DFT results

At the PET-OMAD-S (machine-learned potential) level, YNi2 [Fd-3m] shows a bulk modulus of 122 GPa.
According to DFT (PBEsol), L12 AuCu3 [Pm-3m] has a bulk modulus of 175 GPa. As measured, it has a bulk modulus of 152 GPa.
According to DFT (r2SCAN), BaAlGa [P-6m2] has a bulk modulus of 40 GPa.
According to DFT (PBEsol), ZrTiN [Pmn2_1] has a bulk modulus of 198 GPa.
At the DFT (PBE) level, CsCl-type CuPd shows a bulk modulus of 154 GPa.
At the DFT (PBEsol) level, Sn3Se2Te [P-3m1] shows a bulk modulus of 53 GPa.
According to DFT (PBEsol), GaBAs2 [R3m] (biaxially strained by +1.6% in the (0001) plane) has a bulk modulus of 83 GPa.
At the DFT (LDA) level, cubic BAs [F-43m] shows a bulk modulus of 147 GPa. As measured, it has a bulk modulus of 148 GPa (zinc blende).
According to MACE-MPA-0 (machine-learned potential), TaMoW2 [P4/mmm] has a bulk modulus of 332 GPa.
According to PET-OMAD-S (machine-learned potential), Cu2ICl [P-4m2] has a bulk modulus of 54 GPa.
According to DFT (PBEsol), B2NP [P-4m2] ([001] axis strained uniaxially by +3%) has a bulk modulus of 215 GPa.
According to DFT (PBE), K [Im-3m] (pressure: 4 GPa) has a bulk modulus of 16 GPa. As measured, K (bcc, Im-3m) at ambient pressure has a bulk modulus of 3.18 GPa.
At the MACE-MPA-0 (machine-learned potential) level, TiTaNb2C4 [P4/mmm] shows a bulk modulus of 326 GPa.
According to DFT (PBEsol), Hf4CN3 [Pm-3m] has a bulk modulus of 285 GPa.
At the DFT (PBEsol) level, Rb3KCl4 [Pm-3m] shows a bulk modulus of 17 GPa. In the lab, K0.25Rb0.75Cl (alloy, rock salt, Fm-3m) shows a bulk modulus of 16.49 GPa (single crystal, 300 K, adiabatic, resonance).
At the PET-OMAD-S (machine-learned potential) level, Ga3AlP4 [P-4m2] shows a bulk modulus of 79 GPa.
At the DFT (PBEsol) level, Hf2ZrNbN4 [I-4m2] shows a bulk modulus of 290 GPa.
According to DFT (PBEsol), HfZrNb2N4 [P-6m2] has a bulk modulus of 302 GPa.
At the DFT (PBEsol) level, AgAl3 [R-3m] shows a bulk modulus of 93 GPa.
At the DFT (PBEsol) level, cristobalite-type BPO4 [I-4] (at 16 GPa) shows a bulk modulus of 121 GPa. Measurements on BPO4 (I-4) find a bulk modulus of 56 GPa (powder, high-pressure X-ray diffraction).
According to DFT (PBEsol), GaBP2 [P3m1] (biaxially strained by +2% in the (0001) plane) has a bulk modulus of 98 GPa.
At the PET-OMat-S (machine-learned potential) level, MgSnN2 [R-3m] shows a bulk modulus of 149 GPa.
According to DFT (PBEsol), MgCdSe2 [R-3m] has a bulk modulus of 68 GPa.
According to DFT (PBEsol), AlBN2 [P-4m2] (biaxially strained by +1% in the (110) plane) has a bulk modulus of 256 GPa.
At the DFT (PBEsol) level, GaBNP [P3m1] (biaxially strained by +1.5% in the (0001) plane) shows a bulk modulus of 150 GPa.
At the DFT (PBEsol) level, AlBPSb [P3m1] shows a bulk modulus of 91 GPa.
At the DFT (PBEsol) level, zinc-blende ZnS shows a bulk modulus of 79 GPa. In the lab, ZnS (F-43m) shows a bulk modulus of 77.1 GPa.
According to DFT (PBEsol), K2S [Fm-3m] has a bulk modulus of 20 GPa.
According to PET-OMAD-S (machine-learned potential), BaMg2Sb2 [C2/m] has a bulk modulus of 37 GPa.
According to PET-OMAD-S (machine-learned potential), TiMo2Al [P4/mmm] has a bulk modulus of 155 GPa.
According to PBE+D3(BJ), Janus SnSSe [P3m1] has a bulk modulus of 36 GPa.
At the DFT (PBEsol) level, TaVC2 [P-6m2] shows a bulk modulus of 259 GPa.